{"compound": "titanium tin oxide Ti₂Sn₃O₁₀", "space_group": "Cmmm", "method": "rigid-ion Morse (force field)", "remark": "without LO-TO splitting", "maximum zone-center phonon frequency (no LO-TO splitting) [cm⁻¹]": 873}
{"compound": "kalsilite KAlSiO₄", "space_group": "P31c", "system": "(0001) biaxial strain, ε = -1%", "method": "GLLB-SC", "remark": "doubtful", "direction-averaged hole mass mh (harmonic mean) [m_0]": 2.140}
{"compound": "Mn₂Sb₂O₅", "space_group": "P3̄m1", "method": "rev-vdW-DF2", "cell volume per atom [Å3/atom]": 13.7}
{"compound": "indium gallium aluminum nitride InGa₄AlN₆", "space_group": "R3", "method": "DFT-PBEsol", "D_calc [g/cm³]": 5.909, "average nearest-neighbour interatomic distance [Å]": 1.939, "lattice parameter along the a axis [Å]": 5.594, "unit-cell parameter c [Å]": 15.70, "⟨d⟩ from the N site to its 4 NNs [Å]": 1.976}
{"compound": "Mn2Fe3PdNi4", "space_group": "P4mm", "method": "DFT-PBE", "lattice parameter along the a axis [Å]": 2.648, "unit-cell parameter c [Å]": 17.49, "D_calc [g/cm³]": 8.373, "average nearest-neighbour interatomic distance [Å]": 2.533}
{"compound": "gallium bismuth selenide Ga₂BiSe₄", "space_group": "P4/nnc", "method": "DFT-PBEsol", "cell volume per atom [Å3/atom]": 26.6}
{"compound": "ordered Ta₀.₅Nb₀.₅Ru", "space_group": "P4/mmm", "method": "DFT-PBE", "remark": "without LO-TO splitting", "maximum zone-center phonon frequency (no LO-TO splitting) [cm⁻¹]": 199}
{"compound": "barium titanium platinum oxide Ba₄Ti₂PtO₁₀", "space_group": "Cmce", "system": "under uniaxial strain of +3% in the [010] direction", "method": "PET-MAD-S 1.6 (machine-learned potential)", "strain energy per atom [meV/atom]": 4.628, "uniaxial tensile stress (negative in compression) [GPa]": 3.175}
{"compound": "antifluorite Rb2Se", "space_group": "Fm-3m", "system": "+2.4% biaxial strain in the (110) plane", "method": "PBE+D3(BJ)", "cell volume per atom [Å3/atom]": 44.0, "lab value": "unstrained Rb2Se (Fm-3m): volume = 42.97 Å³/atom (diffraction)"}
{"compound": "PtCoCuAl intermetallic", "space_group": "P4mm", "method": "DFT-PBEsol", "net magnetization [μB/atom]": 0.27}
{"compound": "ordered Ga₀.₅Al₀.₅Sb", "space_group": "P4̄m2", "method": "DFT-PBE", "formation energy [eV/atom]": -0.16}
{"compound": "TaW intermetallic", "space_group": "Cmme", "method": "EAM (force field)", "softest optical mode frequency at q = 0 (negative if unstable) [cm⁻¹]": 69.47}
{"compound": "ZrHfSi2", "space_group": "Pmmm", "method": "DFT-PBEsol", "lattice parameter along the a axis [Å]": 3.827, "b-axis lattice constant [Å]": 3.869, "unit-cell parameter c [Å]": 4.665, "D_calc [g/cm³]": 7.835, "average nearest-neighbour interatomic distance [Å]": 2.721}
{"compound": "ordered Nb₀.₇₅Ta₀.₂₅Si₂", "space_group": "C222", "method": "DFT (r2SCAN)", "cell volume per atom [Å3/atom]": 14.6}
{"compound": "ordered In₀.₅Al₀.₅Sb", "space_group": "R3m", "method": "HSE06@PBE", "calculated minimum direct energy gap [eV]": 1.064}
{"compound": "D022 VAl₃", "method": "DFT (LDA)", "average band velocity magnitude at EF [10⁵ m/s]": 2.111}
{"compound": "La₃Ge₂N₃O₄", "space_group": "I4̄m2", "method": "DFT (r2SCAN)", "cell volume per atom [Å3/atom]": 12.7}
{"compound": "ordered Nb₃Al₀.₅In₀.₅", "space_group": "Pm3̄", "method": "DFT-PBEsol", "D_calc [g/cm³]": 8.269, "average nearest-neighbour interatomic distance [Å]": 2.608, "lattice parameter along the a axis [Å]": 5.198, "⟨d⟩ from the Al site to its 12 NNs [Å]": 2.886}
{"compound": "KLiNb2O6", "space_group": "C2", "system": "+1.6% biaxial strain in the (001) plane", "method": "rSCAN", "calculated band gap [eV]": 3.70}
{"compound": "ordered Sn₀.₂Ge₀.₈Se", "space_group": "Cm", "system": "(001) biaxial strain, ε = -3%", "method": "DFT-PBEsol", "strain energy per atom [meV/atom]": 12.89, "direction-averaged in-plane stress σip (positive for tension) [GPa]": -2.934}
{"compound": "ordered CuIn₀.₇₅Al₀.₂₅O₂", "space_group": "P2/m", "system": "under uniaxial strain of +1% in the [001] direction", "method": "DFT (r2SCAN)", "longest Cu bond length in the first coordination shell [Å]": 1.858, "mean strain normal to the load axis [%]": -0.390}
{"compound": "ordered In₀.₅Al₀.₅N", "space_group": "P3m1", "system": "under uniaxial strain of +1% in the [0001] direction", "method": "DFT (LDA)", "cell volume per atom [Å3/atom]": 12.6}
{"compound": "ordered Hf₀.₇₅Zr₀.₂₅O₂", "space_group": "P4̄m2", "method": "PBE0@PBE", "calculated minimum direct energy gap [eV]": 7.052}
{"compound": "BaAgTeF", "space_group": "P4/nmm", "method": "DFT-PBEsol", "D_calc [g/cm³]": 6.830, "average nearest-neighbour interatomic distance [Å]": 2.747, "lattice parameter along the a axis [Å]": 4.486, "unit-cell parameter c [Å]": 9.466, "⟨d⟩ from the Ag site to its 4 NNs [Å]": 2.847}